Computed values

crystal  symmetry  case  measured  functional  remark  V/N [Å3/atom]
beta-Ti$_3$Au  -  -0.8% (001) biaxial strain  unstrained Ti3Au (Pm-3n): volume 16.54 Å³/atom (diffraction)  DFT (r2SCAN)  -  16.3
monoclinic ordered Ga$_{0.4}$Al$_{0.6}$P$_{0.6}$As$_{0.4}$  Cm, No. 8  -1.5% (100) biaxial strain  -  DFT-LDA  -  20.4
hexagonal Pr$_3$Co$_{11}$B$_4$  P6/mmm, No. 191  -  volume 12.41 Å³/atom (diffraction)  DFT (PBE)  -  12.4
tetragonal AgInS$_2$  -  +3% (110) biaxial strain  unstrained AgInS2 (I-42d): volume 24.16 Å³/atom (diffraction)  DFT (PBEsol)  -  24.5
galena (PbS)  -  pressurized to 6 GPa  PbS (Fm-3m) at ambient pressure: volume 25.91 Å³/atom (150 K, diffraction)  rSCAN  -  24.3
monoclinic HgPSe$_3$  C2/m, No. 12  -  HgPSe3 (C2/c): volume 25.06 Å³/atom (diffraction)  PET-MAD-S 1.6+D3(BJ) (machine-learned potential)  -  25.3
zinc-blende AlAs  F-43m  -  volume 22.67 Å³/atom (diffraction)  PET-MAD-S 1.6 (machine-learned potential)  -  22.9
PbCuPF  P4/mmm  -  -  PBE+D3(BJ)  -  18.9
tetragonal Fe$_2$Mn$_2$Ni  I4mm, No. 107  -  -  PET-OMat-S (machine-learned potential)  not the ground state  11.5
orthorhombic ordered In$_{0.4}$Ga$_{0.6}$As  Imm2, No. 44  -1.6% (001) biaxial strain  -  PET-OMAD-S (machine-learned potential)  -  24.4
LaOs3Si2  P6/mmm  +1% uniaxial strain along [11-20]  -  PET-OMat-S (machine-learned potential)  -  17.1
trigonal BAlN$_2$  P3m1, No. 156  -  -  DFT (PBEsol)  -  8.2
orthorhombic MoW$_2$S$_9$  Cmmm, No. 65  pressurized to 2 GPa  -  DFT (r2SCAN)  -  27.0
rutile-type RuO$_2$  -  +2.4% (001) biaxial strain  unstrained RuO2 (P42/mnm): volume 10.46 Å³/atom (diffraction)  DFT (PBEsol)  -  10.6
tetragonal Th$_2$Cu  I4/mcm, No. 140  -  volume 26.00 Å³/atom (diffraction)  DFT (r2SCAN)  -  25.5
BiO2  P42/mnm  at 4 GPa  BiO2 (P21/m) at ambient pressure: volume 23.80 Å³/atom (298 K, diffraction)  DFT-LDA  -  14.7